Computed values

trigonal Cu<sub>5</sub>Co<sub>3</sub> (space group P-3m1) by r2SCAN -> bulk modulus K 181 GPa
tetragonal CO<sub>2</sub> (space group P4<sub>2</sub>/mnm) by r2SCAN -> bulk modulus K 7 GPa; vs experimental value: CO2 (Pa-3): bulk modulus = 8 GPa (from measured speeds of sound)
Co2SiPN4 (space group I-4) by r2SCAN -> bulk modulus K 220 GPa
rhombohedral W<sub>32</sub>Ti<sub>24</sub>C<sub>39</sub> (space group R3m) by r2SCAN -> bulk modulus K 303 GPa
orthorhombic SnCa<sub>2</sub>S<sub>4</sub> (space group Pbam) by r²SCAN+rVV10 -> bulk modulus K 63 GPa
L12 Co<sub>3</sub>Ta (space group Pm-3m) by r2SCAN -> bulk modulus K 251 GPa
monoclinic Ti<sub>2</sub>CoSe<sub>4</sub> (space group C2/m) by r2SCAN -> bulk modulus K 71 GPa
MnCo2ZnAl4 (space group R-3m) by r2SCAN -> bulk modulus K 139 GPa